Simulation summary

With GGA-PBEsol, we obtain for the (110) surface of Sn2OFBr (Cmme) (10.3 Å film) an electron affinity of 3.4 eV.
Calculations on Sc4Au3In (11-20) (R-3m) (9.6 Å thick film) with r2SCAN+SOC yield a density of states within about 0.2 eV of the Fermi level of 0.603 states/eV per atom.
With HSE, we obtain for Zr10Mo10B2C13 (P1) (pair arrangement: intermediate) a density of states within about 0.4 eV of the Fermi level of 0.370 states/eV per atom.
With rev-vdW-DF2, we obtain for the (10-10) surface of Mg2Ir3Sb (P-3m1) (15.3 Å film) a work function of 4.5 eV.
Calculations on Hf5SnSb2 (101) (I4/mcm) (12.5 Å thick film) with r2SCAN+SOC (remark: doubtful: it includes the strain energy of another functional's geometry) yield a surface energy of 1.3 J/m².
With r2SCAN+rVV10, we obtain for Ga incorporated on the Co sublattice in Heusler FeCo2Ge (substitution level 1/16) a density of states within about 0.4 eV of the Fermi level of 0.414 states/eV per atom, a spin polarisation near the Fermi level of -32.85 %, a net spin moment of the cell of 47.82 μB and a largest spin moment on one atom of 3.184 μB.
Calculations on a neutral Sr vacancy in Sr2Pt4Ga3Bi (C222) (30-atom cell, from the pure elements) with GGA-PBEsol yield a defect formation energy of 3.7 eV.
Calculations on BaSF (100) (C2/m) (11.7 Å thick film) with HSE yield a calculated band gap of 2.9 eV. Experiment gives bulk BaSF (C2/m) a band gap of 2.7 eV (optical reflectance).